Formula; Space group; System; Method; Remark; Result; observed
alpha-SnO; P4/nmm; -2.4% biaxial strain in the (001) plane; PBE+D3; -; "electronic DOS in a window of about ±0.2 eV centered on the Fermi energy 0.045 states/eV per atom; strain energy 10.84 meV per atom; average in-plane normal stress (+ tensile, − compressive) -4.042 GPa"; -
ordered GaP0.5As0.5; R3m; same cell size and shape as In2PAs; SevenNet-l3i5 (machine-learned potential); without LO-TO splitting; highest Γ-point phonon frequency 249 cm-1; -
N2ScY; P4/mmm; -0.8% uniaxial strain parallel to [110]; PBE; doubtful: the gap is so narrow that the bands may be crossed or inverted; calculated electronic band gap 0.04 eV; -
CoNiSi4; R-3m; pressurized to 16 GPa; SevenNet-l3i5 (machine-learned potential); -; average volume per atom 12.1 Å^3/atom; -
ordered GaTe0.25Se0.75; P3m1; -2.4% uniaxial strain parallel to [11-20]; PBE+rVV10L; -; hole effective mass (harmonic mean over directions) 0.246 m_0; -
CrHf2N3; P-3m1; under biaxial strain of +3% in the (0001) plane; PET-OMat-S (machine-learned potential); -; average volume per atom 11.0 Å^3/atom; -
wurtzite copper monochloride; P6_3mc; (0001) biaxial strain, ε∥ = +2%, ε⊥ = 0; GFN1-xTB (tight binding); -; "strain energy 6.452 meV per atom; average in-plane normal stress (+ tensile, − compressive) 2.381 GPa"; -
Al2GaN4Y; P-42m; same cell size and shape as InGaAl2N4; PBEsol; -; hole effective mass (harmonic mean over directions) 1.808 m_0; -
ordered LiCl0.5I0.5; R-3m; under biaxial strain of -1.2% in the (10-10) plane; PET-MAD-S 1.6 (machine-learned potential); -; average volume per atom 21.4 Å^3/atom; -
Bi4Cl3P3; C2/m; under biaxial strain of -1.5% in the (001) plane; PBE+D3(BJ); -; "longest P–neighbour distance in the first coordination sphere 2.842 Å; strain along the (001) plane normal 1.565 %"; -
tungsten sulfide selenide; Cm; (001) biaxial strain, ε∥ = +2%, ε⊥ = 0; PBE+D3(BJ); -; "strain energy 11.80 meV per atom; average in-plane normal stress (+ tensile, − compressive) 4.971 GPa"; -
Rb2Fe2O3F2; C2/m; -; PBE+U; -; highest spin magnetic moment among all atomic sites 4.180 μB; -
NaCl-type strontium monoxide; -; -; r²SCAN+D3(BJ); -; average volume per atom 17.1 Å^3/atom; volume = 14.99 Å³/atom (diffraction)
zinc germanium dinitride; R3m; -; PBEsol; -; average volume per atom 11.5 Å^3/atom; ZnGeN2 (Pna21): volume = 11.40 Å³/atom (diffraction)
Ga3AlN2P2; Cm; -2.4% uniaxial strain along [010]; LDA; -; average volume per atom 14.8 Å^3/atom; -
Pd4SiV; Pmmn; -; WC; not the ground state; net spin moment 0.29 Bohr magnetons per atom; -